Simulation summary

1. Sn₃SeTe₂ (P3̄m1, no. 164): r2SCAN+rVV10 polycrystalline Poisson's ratio ν (Hill average) 0.238, polycrystalline longitudinal sound velocity 3.779 km s⁻¹, isotropic aggregate V_S 2.216 km s⁻¹, Debye temperature (elastic) 235.2 K
2. PtN₂O₂ (R3̄m, no. 166), -2.4% uniaxial strain parallel to [11̄00]: rev-vdW-DF2 mean atomic volume 13.6 Å³/atom
3. Ba₂YNbO₆ (Fm3̄m, no. 225), -0.5% uniaxial strain parallel to [111]: GGA-PBEsol (remark: doubtful) electron band mass 0.65 m_e
4. CrRh₃ (Pm3̄m, no. 221), (001) in-plane biaxial strain of +2%, no out-of-plane cell relaxation: DFT-LDA calculated VBM–CBM gap 0.00 eV
5. In₂TiCl₆ (P3̄m1, no. 164): SCAN+rVV10 mean atomic volume 25.5 Å³/atom
6. BeMg₃Te₄ (P4̄m2, no. 115): SevenNet-0 (machine-learned potential) Voigt–Reuss–Hill shear modulus 15.43 GPa, VRH Young's modulus 41.33 GPa, C11 67.51 GPa, C12 25.20 GPa, C13 35.17 GPa, C33 59.43 GPa
7. SrCuCd₂F₈ (Cmmm, no. 65): MACE-MPA-0 (machine-learned potential) mean atomic volume 16.0 Å³/atom
8. FeIr₃ (P6₃/mmc, no. 194), using the WIr₃ cell parameters: HSE calculated VBM–CBM gap 0.00 eV
9. In₂Cu₃ (R3̄m, no. 166): HSE12s mean atomic volume 17.7 Å³/atom
10. VNi₂ (I4/mmm, no. 139): MS-PBEl ΔE_f -0.23 eV per atom
11. GeNb₂C₂Sn (I4̄m2, no. 119): GGA-PBEsol ΔE_f 0.67 eV per atom
12. Sc₂Nb₂Fe₂SiGe₃ (Cm, no. 8): HSE calculated VBM–CBM gap 0.00 eV
13. Ca₂NiN₂ (C2/m, no. 12), +1% uniaxial strain parallel to [010]: HSE (remark: doubtful) calculated minimum direct band gap 0.675 eV
14. LiLa₂RuO₆ (P2₁/c, no. 14), +2% uniaxial strain parallel to [100]: PBEsol+DMFT maximum long-time d-shell magnetic moment in the paramagnetic phase 2.331 μ_B, maximum instantaneous local moment of a d shell 2.652 μ_B
15. La₂IrO₅ (I4/m, no. 87): GGA-PBEsol mean atomic volume 14.4 Å³/atom
16. FeIr4Cd3 (P4/mmm): HSE isotropic aggregate V_S 2.184 km s⁻¹, Debye temperature (elastic) 291.1 K
17. Sr₂NiTeO₆ (Immm, no. 71), 120° spiral spin structure: HSE magnetization M 0.00 μ_B/atom
18. Ca4Zr3O10 (I4/mmm), at 6 GPa: GGA-PBEsol electron band mass 0.51 m_e
19. ordered W₀.₅Mo₀.₅O₃, ultrathin sheet: DFT-LDA m_h* (harmonic average over directions) 1.198 m_e
20. hexagonal Ti₅Si₃: GGA-PBEsol mean atomic volume 15.0 Å³/atom; vs experiment: volume = 15.57 Å³/atom (diffraction)
21. C₃₀H₃₆Br₂N₂O₄ (P1̄, no. 2): rVV10 (remark: doubtful: the cell isn't fully relaxed; without LO-TO splitting) highest optical phonon frequency at Γ 3119 cm^-1
22. ZnPo (Fm3̄m, no. 225): HSE bulk modulus K 53 GPa
23. TiMnRu2 (P4/mmm): GGA-PBEsol mean atomic volume 13.5 Å³/atom
24. Pd3Si4 (C2/m): GGA-PBEsol ΔE_f -0.41 eV per atom
25. Ba5In (P4/mmm): optPBE-vdW calculated VBM–CBM gap 0.00 eV
26. Nb₂FeIr (P4/mmm, no. 123): GGA-PBEsol ΔE_f -0.22 eV per atom
27. RbKH₂S₂O₆ (P1, no. 1), -3% uniaxial strain parallel to [001]: r²SCAN calculated minimum direct band gap 5.473 eV
28. Ta₄C₃P (R3̄m, no. 166): HSE density of states N(E) averaged over approximately E_F ± 0.2 eV 0.321 states/eV per atom
29. CuNiSnSe₄ (Imma, no. 74): r²SCAN mean atomic volume 21.1 Å³/atom
30. AgGaSnSe₄ (Imma, no. 74): PET-OMat-S (machine-learned potential) lowest optical phonon frequency at Γ (imaginary shown as negative) 43.43 cm^-1
31. Ta₅Ag (C2/m, no. 12): HSE calculated VBM–CBM gap 0.00 eV
32. Ir₂HgGa (P4₂/mmc, no. 131): GGA-PBEsol ΔE_f 0.10 eV per atom